Simulation summary

Formula  Symmetry  Case  Functional  Remark  Result  expt.
rhombohedral SnSiPAs  No. 160  -  DFT (LDA)  -  mean Fermi velocity 10.71 10⁵ m/s  -
D03 Fe3Al  -  at p = 2.5 GPa  DFT-PBEsol  -  mean Fermi velocity 2.356 10⁵ m/s; largest spin moment on one atom 2.286 μB  Fe3Al (ordered bcc, Fm-3m) at ambient pressure: ordered moment 2.14 μB (for Fe, Fe site with eight Fe neighbours)
tetragonal tin cadmium sulfide SnCdS2  No. 99  at the lattice parameters of SnZnS2  rev-vdW-DF2  -  mean Fermi velocity 3.516 10⁵ m/s  -
Fe3Au  Pm-3m  -  DFT (LDA)  doubtful  mean Fermi velocity 3.327 10⁵ m/s  -
trigonal potassium aluminum telluride KAlTe2  No. 156  at the lattice parameters of AgAlTe2  BLYP  -  mean Fermi velocity 1.596 10⁵ m/s  -
hexagonal hafnium titanium nitride HfTiN2  No. 187  -  DFT-PBEsol  doubtful  mean Fermi velocity 4.250 10⁵ m/s  -
cubic Y-Ga compound YGa3  No. 221  -  DFT (LDA)  doubtful  mean Fermi velocity 7.578 10⁵ m/s  -
cubic palladium antimonide PdSb  No. 216  -  LDA (VWN)  doubtful  mean Fermi velocity 7.945 10⁵ m/s  -
hexagonal Ni-Ag compound NiAg  No. 194  -  LAK  -  mean Fermi velocity 4.477 10⁵ m/s; largest spin moment on one atom 0.702 μB  -
β-CoAl  -  -  DFT-PBE  doubtful  mean Fermi velocity 2.923 10⁵ m/s  -
hexagonal hafnium nitride HfN  No. 194  (0001) in-plane biaxial strain of +1%  DFT-PBE  doubtful  mean Fermi velocity 4.751 10⁵ m/s  -
orthorhombic tantalum niobium phosphide TaNbP2  No. 25  -  DFT (LDA)  doubtful  mean Fermi velocity 3.364 10⁵ m/s  -
NiAs-type MoN  -  -  DFT-PBE  doubtful  mean Fermi velocity 3.503 10⁵ m/s  -
Ni3Fe  Fm-3m  -  DFT (LDA)  -  mean Fermi velocity 2.349 10⁵ m/s; largest spin moment on one atom 2.749 μB  Ni3Fe (Pm-3m): ordered moment 2.97 μB (for Fe, neutron diffraction)
Heusler FeCo2In  Fm-3m  +3% biaxial strain in the (001) plane  DFT-PBEsol  -  mean Fermi velocity 4.946 10⁵ m/s; largest spin moment on one atom 2.806 μB; energy relative to the unstrained cell 13.10 meV/atom; mean in-plane stress, positive in tension 5.558 GPa  -
orthorhombic Au-In compound AuIn  No. 65  at p = 6 GPa  DFT-PBEsol  doubtful  mean Fermi velocity 13.66 10⁵ m/s  -
body-centered cubic Au  -  -  r2SCAN+rVV10  doubtful  mean Fermi velocity 14.83 10⁵ m/s  -
cubic Ti-Nb-Ru compound TiNbRu2  No. 225  -  DFT-PBEsol  -  mean Fermi velocity 3.245 10⁵ m/s  -
hexagonal Nb-Au compound NbAu2  No. 191  at p = 3 GPa  DFT-PBEsol  doubtful  mean Fermi velocity 6.344 10⁵ m/s  -
cubic hafnium silicide HfSi  No. 225  -  DFT-PBE  doubtful  mean Fermi velocity 4.179 10⁵ m/s  -
tetragonal ScBN2  No. 123  -  rSCAN  -  mean Fermi velocity 4.605 10⁵ m/s  -
cubic Hg-Zn compound Hg3Zn  No. 225  -  DFT-PBE  doubtful  mean Fermi velocity 13.27 10⁵ m/s  -
simple cubic As  -  -  DFT-PBEsol  -  mean Fermi velocity 16.83 10⁵ m/s  -
orthorhombic TaSiCSn  No. 25  -  DFT (LDA)  -  mean Fermi velocity 3.787 10⁵ m/s  -